First-principles data

Formula, Space group, Case, Functional, Calculated smallest direct gap [eV], lab value
magnesium mercury zinc telluride (MgHg₂ZnTe₄), No. 160, "(112̄0) facet, t_film = 6.8 Å", HSE06, 1.978, -
sodium zirconium selenide (Na₂ZrSe₃), No. 12, "(010) facet, t_film = 12.0 Å", HSE06, 1.829, -
Cd₃MgS₂Se₂, No. 160, "(112̄0) facet, t_film = 10.5 Å", HSE03, 2.319, -
3R-tungsten disulfide, No. 160, -, GW (G0W0@r2SCAN), 2.432, "smallest direct gap = 2.06 eV (3R, 77 K, A exciton transition energy, exciton binding not added)"
Al₃GaAs₂Sb₂, No. 156, "(112̄0) facet, t_film = 10.4 Å", LDA, 1.006, -
BaNCOI, Pnma, "(001) surface, 11.8 Å film", HSE06, 5.004, -
gold copper gallium oxide (AuCuGa₂O₄), No. 187, "(112̄0) facet, t_film = 4.5 Å", HISS+SOC, 1.954, -
YClBr₂, No. 12, -, rVV10, 3.553, -
SnZrS3, Pnma, "(010) surface, 5.5 Å film", LDA, 1.508, "bulk SnZrS3 (Pnma): band gap = 1.16 eV (powder, optical measurement)"
rubidium nickel sulfide (Rb₂NiS₂), No. 71, "(100) facet, t_film = 10.3 Å", r²SCAN, 0.284, -
4H-cadmium bromide, -, -, evGW0@PBEsol, 4.630, CdBr2 (R-3m): band gap = 4.5 eV
francium zinc iodide (FrZnI₃), No. 36, "(010) facet, t_film = 22.1 Å", HSE06, 4.099, -